Computed values

3C-carborundum by HSE06+D3 => c33 426 GPa, c44 270 GPa, c66 270 GPa [measured: C44 = 256 GPa (β, single crystal, 298 K)]
orthorhombic La3Ni [Pnma, orthorhombic] by r2SCAN0 => magnetic moment 0.0 μ_B/atom
Ni2Si [Pnma], on the r2SCAN structure by RPA => E_coh 4.77 eV per atom
orthorhombic silver pyrovanadate (Ag4V2O7) [Pbca, orthorhombic] by r2SCAN meta-GGA => lattice constant a 10.783 Å, lattice parameter b 14.110 Å, c 18.734 Å
cubic PrPt2 [Fd-3m, cubic] by HSEsol => lattice constant a 7.704 Å [measured: a = 7.709 Å]
α-gadolinium metal by optB88-vdW => c33 73.0 GPa, c44 19.6 GPa, c66 22.8 GPa [measured: C33 = 71.9 GPa (α, hcp, single crystal, 298 K, adiabatic), C44 = 20.8 GPa (single crystal)]
orthorhombic gadolinium ferrite by HSE06 hybrid DFT (remark: of the electrons alone, at long wavelengths) => refractive index 2.26, birefringence 0.0412
γ-cuprous bromide by HSEsol => modulus of elasticity in shear (isotropic) 12.6 GPa, orientation-averaged Young's modulus 35.0 GPa, ν (polycrystalline) 0.383, c11 59.0 GPa, c12 45.0 GPa, c13 45.0 GPa [measured: C11 = 43.5 GPa, C12 = 34.9 GPa]
cubic HoPt2 [Fd-3m, cubic] by BEEF-vdW => formation energy from the elements -1.1 eV per atom
body-centered cubic barium metal by rVV10 => volume per atom 60 Å3/atom [measured: volume = 63.44 Å³/atom (300 K, diffraction)]
ScAg2 [I4/mmm] by PBE0 => volume per atom 19 Å3/atom
cubic Er2CdS4 [Fd-3m, cubic], on the r2SCAN structure by TASK (remark: 4f levels left out) => theoretical minimum vertical gap between the valence and conduction bands 2.36 eV [measured: band gap = 1.8 eV (spinel)]